Simulation summary

hexagonal yttrium nitride (YN) (space group P-6m2, hexagonal)
functional: LDA
remark: doubtful: it includes the strain energy of another functional's geometry
E − E_rocksalt: 473.3 meV/atom

monoclinic SnGeGaSb3Te8 (space group Pm, monoclinic), +1.2% strain applied along the [010] axis
functional: PBE+D3(BJ)
longest Sn–neighbour distance in the first coordination sphere: 3.047 angstrom
average lateral strain: -0.419 %

tetragonal CaNi2P2 (space group I4/mmm, tetragonal), +3.6% strain applied along the [001] axis
functional: WC
density of states N(E) averaged over approximately EF ± 0.2 eV: 0.471 states/eV per atom

KTlF4 (space group I4/mcm)
functional: HSE06@PBE
computed lowest direct band-gap energy E_dir: 4.230 eV

rhombohedral ScZnGaO4 (space group R3m, rhombohedral)
functional: AM05
remark: doubtful
harmonic mean of the directional hole effective masses: 0.958 m₀

MgNiFe4O8 (space group R3m), -2.4% biaxial strain in the (0001) plane
functional: LDA+U
remark: not the ground state
largest local magnetic moment (spin contribution): 4.188 Bohr magnetons

trigonal TaCrAlC (space group P-3m1, trigonal)
functional: r²SCAN
unit-cell edge length a: 2.979 angstrom
c: 13.20 angstrom
mass density: 8.903 g/cc
average nearest-neighbor distance ⟨dNN⟩: 2.217 angstrom
shortest bond length from Ta to its first coordination sphere: 2.156 angstrom
longest Ta–neighbour distance in the first coordination sphere: 2.156 angstrom

monoclinic CdCu4O5 (space group Cm, monoclinic)
functional: PET-OMat-S (machine-learned potential)
bulk modulus K: 95 GPa

orthorhombic SRO (SrRuO3) (space group Imma, orthorhombic)
functional: PBEsol
volume: 12 Å³ per atom
expt.: SrRuO3 (Pnma): volume 12.08 Å³/atom (diffraction)

RuO2 (space group P42/mnm), -1.2% biaxial strain in the (001) plane
functional: PBEsol
strain along the (001) plane normal: 0.904 %

hexagonal ordered W0.5Mo0.5N (space group P63/mmc, hexagonal), (0001) biaxial strain, ε = -0.8%
functional: PBEsol
strain along the (0001) plane normal: 0.458 %

cubic STO (space group Pm-3m, cubic), (111) biaxial strain, ε = +1%
functional: PBE
wavenumber of the lowest-lying optical phonon at the Brillouin zone centre (negative if imaginary): -165.9 cm-1
average high-frequency dielectric constant: 6.391
mean long-wavelength refractive index: 2.528
refractive index difference ne − no: -0.012
expt.: unstrained SrTiO3 (Pm-3m): refractive index 2.3853 (at 640 nm); unstrained SrTiO3 (perovskite, Pm-3m): electronic permittivity 5.2; unstrained SrTiO3 (phase not stated): size of the birefringence 0.0024 (single crystal, fully 18O-substituted, approximate low-temperature maximum, under 1.40 kV/cm along [110], rotating analyzer)